DFT results

ZrO2 (Pca21), (100) surface, 7.9 Å film by optB88-vdW -> ionisation energy 7.32 eV
SrAuSi3 (I4mm), (100) slab, 8.8-Å-thick slab by r²SCAN+D3(BJ) (remark: doubtful: it includes the strain energy of another functional's geometry) -> surface energy 0.97 J m⁻²
fluorite-type NiSi2 by PET-MAD-S 1.6 (machine-learned potential) -> volume 12.9 Å^3/atom; vs experiment: volume 13.17 Å³/atom (diffraction)
Mo2S3Se (C2/m), nanosheet, 1-layer slab by r²SCAN+D3(BJ) -> avg. NN distance rNN 2.420 Å, out-of-plane distance between the outermost atoms 3.264 Å, unit-cell parameter a 3.204 Å, cell length b 5.544 Å
NbSiC2 (P6_3mc), neutral silicon antisite on the carbon site (next to 1 Nb and 3 Si), vs. pure elements, 32 atoms/cell by r2SCAN -> E_form 1.84 eV
Sn2S3Se (P2_1/m), nanosheet, 1-layer slab by HSE06@PBE -> conduction band minimum below the vacuum level 4.91 eV
ordoñezite (ZnSb2O6) by PBE+D3 -> computed direct band gap 0.887 eV; vs experiment: band gap 3.35 eV (powder, UV-vis diffuse reflectance)
HgCd2S2Se (P3m1), (11-20) slab, 6.4-Å-thick slab by LDA -> ionisation energy 5.93 eV